According to DFT-PBEsol, TiNiGe2Si2 (space group C2) has a density of states within about 0.2 eV of the Fermi level of 0.529 states/eV per atom.
At the DFT-PBEsol level, YGaAl4N6 (space group Cm) shows a lattice constant a of 11.76 Å, a lattice constant b of 3.225 Å, a lattice constant c of 7.606 Å, a density of 4.148 g/cm³, a mean distance to the nearest neighbour of 1.919 Å and a β of the conventional cell of 103.4 °.
According to DFT-PBE, ordered MgS0.5Se0.5 (space group P3m1, trigonal) (under an applied pressure of 6 GPa) has a volume of 22.6 Å³/atom.
At the DFT-HSE06 level, In5P3Bi2 (space group I-4m2, tetragonal) (at the lattice parameters of In5P3Sb2) shows a calculated band gap of 0.00 eV.
At the DFT-HSE06 level, a free-standing 2D crystal of Ge2SbScSe5 (biaxial strain ε_∥ = +1%) (remark: doubtful) shows an ionization energy of 5.09 eV.
According to DFT-PBEsol, Al2GaScO6 (space group Pm, monoclinic) has an energy of formation of -2.88 eV/atom.
At the AM05 level, Ge3Si3N8 (space group P-6) (-2.25% biaxial strain in the (0001) plane) shows a mean electron mass of 0.40 m_e.
According to MACE-MPA-0 (machine-learned potential), ordered KTa0.5Nb0.5O3 (space group P4/mmm, tetragonal) has an energy of formation of -2.70 eV/atom.
According to DFT-r2SCAN, NaLiO2 (space group P63/mmc) has a calculated smallest direct gap of 2.882 eV.
According to PET-MAD-S 1.6 (machine-learned potential), Ti2Hf2CN3 (space group Cm, monoclinic) ((001) in-plane biaxial strain of -0.8%) has an energy relative to the unstrained cell of 2.167 meV/atom and a mean in-plane stress, positive in tension of -4.135 GPa.
According to DFT-PBE, ordered Hf0.25Ti0.75O2 (space group Pmmm, orthorhombic) has a lattice constant a of 3.045 Å, a lattice constant b of 6.636 Å, a lattice constant c of 6.656 Å, a density of 5.558 g/cm³ and a mean distance to the nearest neighbour of 1.983 Å.
According to DFT-PBE, TiSnSr2O6 (space group P4/mmm, tetragonal) has a density of 5.556 g/cm³, a mean distance to the nearest neighbour of 2.147 Å, a lattice constant a of 4.036 Å, a lattice constant c of 8.034 Å and a mean distance from the Sr site to its 12 nearest neighbours of 2.850 Å.
At the SevenNet-0 (machine-learned potential) level, LaScAl2O6 (space group P4/mmm) shows a lowest optical phonon at the zone centre (negative if imaginary) of -262.7 cm⁻¹.
According to DFT-PBEsol, CrTi2ZrC4 (space group C2/m, monoclinic) (+1% biaxial strain in (001), no Poisson relaxation) has a mean distance to the nearest neighbour of 2.143 Å, a shortest distance from Ti to its first shell of neighbours of 2.118 Å and a longest distance from Ti to its first shell of neighbours of 2.212 Å.
At the rev-vdW-DF2 level, HfSiTe (space group P4/nmm, tetragonal) shows a volume of 22.5 Å³/atom. As measured, HfSiTe (P4/nmm) has a volume of 21.84 Å³/atom (diffraction).
At the AM05 level, wurtzite AlP (space group P63mc) shows a mean electron mass of 0.32 m_e.
At the GW (G0W0@PBE) level, vacancy-ordered double perovskite Rb2TeCl6 shows a calculated smallest direct gap of 4.575 eV.
At the PBEsol+U level, VTiO4 (space group Cmmm, orthorhombic) shows a calculated band gap of 1.07 eV.
According to DFT-PBEsol, Mg3B2O6 (space group Pnnm) (-3% biaxial strain in the (010) plane) has a hole mass (harmonic mean over directions) of 3.247 m_e, an energy relative to the unstrained cell of 18.37 meV/atom and a mean in-plane stress, positive in tension of -10.61 GPa.
At the DFT-PBEsol level, MnNaO2 (space group P-1, triclinic) ((001) in-plane biaxial strain of -2.4%) shows a longest distance from Na to its first shell of neighbours of 2.380 Å and a strain normal to the (001) plane of 1.340 %.
At the DFT-PBEsol level, La2AuCuSe4 (space group Pma2) (-3.6% biaxial strain in the (001) plane) shows an energy relative to the unstrained cell of 17.48 meV/atom and a mean in-plane stress, positive in tension of -3.369 GPa.
At the GW (G0W0@PBE) level, antifluorite Na2Se (space group Fm-3m) (+1% uniaxial strain along [001]) shows a calculated smallest direct gap of 3.439 eV.
At the optB86b-vdW+U level, hexagonal Gd2O3 (uniaxial strain ε = -4.5% along [1-100]) shows a net moment of 2.80 μB/atom.
According to PET-OMAD-S (machine-learned potential), W2TeO9 (space group P-3m1, trigonal) has a shear modulus (Hill average) of 121.3 GPa, a Young's modulus (Hill average) of 306.8 GPa, an elastic constant C11 of 375.5 GPa, an elastic constant C12 of 101.8 GPa, an elastic constant C13 of 173.8 GPa and an elastic constant C33 of 303.3 GPa.